Computed values

GFN1-xTB (tight binding) predicts that In$_5$PAs$_4$ [R3m, No. 160] has a mean atomic volume of 27.8 Å³ per atom.
PBEsol predicts that Li$_8$PtO$_6$ [R-3, No. 148] (at 2.5 GPa) has a volumetric strain of -2.242 %.
PET-OMat-S (machine-learned potential) gives rutile (TiO$_2$) (-0.8% uniaxial strain along [001]) a mean atomic volume of 10.7 Å³ per atom. When unstrained TiO2 (P42/mnm) is measured, the volume is 10.38 Å³/atom (diffraction).
PET-OMat-S (machine-learned potential) predicts that AgAuNi$_2$In$_8$ [P422, No. 89] has a mean atomic volume of 20.8 Å³ per atom.
r²SCAN predicts that Zn$_4$S$_2$SeTe [P3m1, No. 156] has a computed energy band gap of 0.77 eV.
PET-OMAD-S (machine-learned potential) gives Cd$_2$Sn$_4$S$_3$Se$_3$ [P2/m, No. 10] (+3% biaxial strain in the (100) plane) a total energy per atom referenced to zero strain of 9.666 meV/atom and a mean in-plane stress (negative in compression) of 2.143 GPa.
HSE06 gives NaSbOSe [R3m] a computed energy band gap of 1.96 eV.
rev-vdW-DF2 predicts that Mn2P2S3Se3 [Cm] has a heat of formation of -0.34 eV/atom.
PBEsol predicts that SrZn2Sb2 [P-3m1] has a DOS within ~0.2 eV of E$_F$ of 0.040 states/eV per atom.
r²SCAN predicts that a 2D sheet of InS has an electron affinity (EA) of 4.38 eV.
PBE gives TaZrN [P4/nmm] a DOS within ~0.2 eV of E$_F$ of 0.672 states/eV per atom.
PBE gives AgHg$_2$N [P4/mmm, No. 123] (remark: doubtful: it includes the strain energy of another functional's geometry) a heat of formation of 0.85 eV/atom.
PW91 predicts that PdIr [R-3m, No. 166] (-2.4% biaxial strain in the (0001) plane) has a DOS within ~0.2 eV of E$_F$ of 1.253 states/eV per atom and a Fermi-surface average of v$_F$ of 4.038 10⁵ m/s.
r2SCAN+rVV10 predicts that SrZrC2I2 [Cm] has a DOS within ~0.2 eV of E$_F$ of 0.355 states/eV per atom.
GW (G0W0@PBEsol) predicts that Si$_5$Ge$_3$ [P-43m, No. 215] has a computed direct band gap of 0.880 eV.
PBE predicts that Ge$_3$Sn$_3$N$_8$ [P-6, No. 174] has a density of 5.535 g/cm^3, an average nearest-neighbor distance ⟨d$_{NN}$⟩ of 1.918 Å, an a of 8.513 Å, a c-axis length of 3.279 Å and a mean bond length between the Sn site and its 4 nearest neighbours of 2.040 Å.
GFN1-xTB (tight binding) predicts that LiAg3Cl4 [P-43m] (-1% biaxial strain in the (001) plane) has a computed direct band gap of 3.059 eV.
PBEsol gives MoPt$_2$Si$_3$ [Pmc2$_1$, No. 26] (-1% biaxial strain in the (001) plane) a mean atomic volume of 14.3 Å³ per atom. Measurements on unstrained MoPt2Si3 (Pmc21) find a volume of 14.57 Å³/atom (293 K, diffraction).
PET-OMat-S (machine-learned potential) predicts that ZrNbN2 [P4/mmm] (-1.5% biaxial strain in the (001) plane) has a total energy per atom referenced to zero strain of 10.14 meV/atom and a mean in-plane stress (negative in compression) of -9.719 GPa.
r2SCAN+D3(BJ) gives SnSSe [P-3m1, No. 164] (-2.4% biaxial strain in the (0001) plane) a total (electronic + ionic) dielectric constant of 13.9.
SevenNet-0 (machine-learned potential) gives Ta$_5$ZrC$_3$Si$_3$ [Cm, No. 8] an isotropic shear modulus μ (Hill approximation) of 67.75 GPa and a VRH-averaged elastic modulus E of 182.1 GPa.
PET-OMat-S (machine-learned potential) predicts that Cu$_3$VO$_4$ [I-42m, No. 121] (at 4 GPa) has a mean atomic volume of 11.6 Å³ per atom.
SevenNet-l3i5 (machine-learned potential) gives CoPdBiAs [Pmm2, No. 25] a heat of formation of -0.16 eV/atom.
r2SCAN+rVV10 predicts that FeNbS$_4$ [P-6m2, No. 187] (no spin) has a DOS within ~0.2 eV of E$_F$ of 0.899 states/eV per atom.
rev-vdW-DF2 gives Ga$_2$SeTe$_2$ [R-3m, No. 166] a DOS within ~0.2 eV of E$_F$ of 0.487 states/eV per atom.
SevenNet-l3i5 (machine-learned potential) predicts that Ti4CdSnC2 [P-6m2] has an elastic stiffness constant C$_{44}$ of 43.69 GPa.
rev-vdW-DF2 gives GeZn$_3$O$_4$ [P4/mmm, No. 123] (on the lattice of CdZn3O4) a DOS within ~0.2 eV of E$_F$ of 0.064 states/eV per atom.
r²SCAN predicts that In$_2$AlSb$_3$ [Imm2, No. 44] has a B$_0$ of 47 GPa.
LDA gives ZrO2 [P42/nmc] (-4.5% biaxial strain in the (100) plane, other dimensions held) an electron effective mass m* of 0.73 m_0.
PBE predicts that PtPd4NiSi3 [Pm] has a DOS within ~0.2 eV of E$_F$ of 0.244 states/eV per atom.
MACE-MPA-0 (machine-learned potential) gives Al$_8$P$_7$As [R3, No. 146] a mean atomic volume of 19.6 Å³ per atom.
MACE-MPA-0 (machine-learned potential) predicts that L12 NiPt$_3$ (-1.2% biaxial strain in the (110) plane) has a mean atomic volume of 14.5 Å³ per atom.